DFT results

| crystal | space group | system | theory | result | experiment |
|---|---|---|---|---|---|
| KBa2SbO5 | Immm | - | HSE06 | computed minimum direct energy gap 4.246 eV | - |
| orthorhombic Ta3N5 | - | biaxially strained by +1.5% in the (010) plane | PBEsol | computed minimum direct energy gap 1.371 eV | - |
| CaCd2Al2Se6 | P1, No. 1 | in the unit cell of CaMg2Al2Se6 | HSE06 | computed minimum direct energy gap 2.713 eV | - |
| γ-H2CdO2 | - | biaxially strained by +3% in the (001) plane | LDA | computed minimum direct energy gap 1.629 eV | - |
| Cs3SeO4H | P-43m, No. 215 | in the unit cell of Cs3SO4H | r2SCAN | computed minimum direct energy gap 2.810 eV | - |
| Cs2MgTiTe4 | I-42m, No. 121 | - | LDA | computed minimum direct energy gap 1.214 eV | - |
| ordered BaSe0.75Te0.25 | Pmmm, No. 47 | - | HSE06 | computed minimum direct energy gap 2.614 eV | - |
| K2Te5 | C2/m, No. 12 | - | HSEsol | computed minimum direct energy gap 0.931 eV | - |
| GeSi2 | Imma, No. 74 | pressure: 2 GPa | HSE06 | computed minimum direct energy gap 1.540 eV | - |
| MgHgTe2 | R3m | - | HSE06 | computed minimum direct energy gap 0.995 eV | - |
| MgCuP | P6_3mc, No. 186 | - | PBE0 | computed minimum direct energy gap 1.888 eV | - |
| GaAl2P3 | C2221 | - | r2SCAN | computed minimum direct energy gap 1.923 eV | - |
| PbSnSTe | C2/m, No. 12 | - | HISS | computed minimum direct energy gap 0.475 eV | - |
| Li2TlPBr6 | R-3, No. 148 | - | DD-RSH-CAM | computed minimum direct energy gap 3.583 eV | - |
| K3H2F | Immm, No. 71 | pressure: 1.5 GPa | optB88-vdW | computed minimum direct energy gap 4.156 eV | - |
| SnO2 | P3_221, No. 154 | - | M06-HF | computed minimum direct energy gap 10.51 eV | SnO2 (rutile, P42/mnm): band gap = 3.5 eV |
| HfSn4S6Se4 | P3m1 | +1.5% biaxial strain in the (0001) plane | rVV10 | computed minimum direct energy gap 0.543 eV | - |
| MgIn2SnAs4 | I-42m, No. 121 | (001)-plane biaxial strain: +1.5%, cell clamped out of plane | HSE06 | computed minimum direct energy gap 0.641 eV; elastic strain energy 4.701 meV per atom; mean biaxial stress (tension positive) 1.732 GPa | - |
| MgLi2SiTe4 | I-42m | -1% uniaxial strain along [100] | r2SCAN0 | computed minimum direct energy gap 3.104 eV | - |
| K5AuCl4 | C2/m, No. 12 | - | DD-PBE0 | computed minimum direct energy gap 5.501 eV | - |
| ordered Zr0.5Ti0.5Br4 | P2, No. 3 | - | LDA | computed minimum direct energy gap 1.940 eV | - |
| Mg2CdO3 | P-3m1 | at 6 GPa | evGW0@PBEsol | computed minimum direct energy gap 4.281 eV | - |
| wurtzite MgTe | - | pressure: 4 GPa | HSE06 | computed minimum direct energy gap 3.751 eV | MgTe (β, wurtzite, P63mc) at ambient pressure: band gap = 3.49 eV (direct) |
| S | C2221 | -1.5% biaxial strain in the (001) plane | HSE06+D3 | computed minimum direct energy gap 2.916 eV; elastic strain energy 0.679 meV per atom; mean biaxial stress (tension positive) -0.201 GPa | - |
| ScInAl2N4 | C2/m, No. 12 | - | HSE03 | computed minimum direct energy gap 3.040 eV | - |
| SrCdO2 | P4/mmm, No. 123 | in the unit cell of SrCaO2 | r2SCAN+D3(BJ)-ATM | computed minimum direct energy gap 0.782 eV | - |
| InGaAl2N4 | R-3m, No. 166 | biaxially strained by +2% in the (0001) plane | revTPSS | computed minimum direct energy gap 2.349 eV | - |
| CaSc2ZrO6 | R3, No. 146 | +2.4% [11-20]/[0001] shear strain | HLE17 | computed minimum direct energy gap 4.649 eV | - |
| Hf2S4Br3Cl | P1, No. 1 | - | SCAN | computed minimum direct energy gap 1.985 eV | - |
| cubic ZnSe | - | uniaxial [110] strain of -0.5% | HSE12s | computed minimum direct energy gap 2.614 eV | unstrained ZnSe (zincblende, F-43m): band gap = 2.67 eV |
| ZnTe | R3m, No. 160 | - | LDA | computed minimum direct energy gap 1.026 eV | ZnTe (F-43m): band gap = 2.26 eV |
| vacancy-ordered double perovskite Rb2PtBr6 | Fm-3m | - | HSE06 | computed minimum direct energy gap 2.420 eV | - |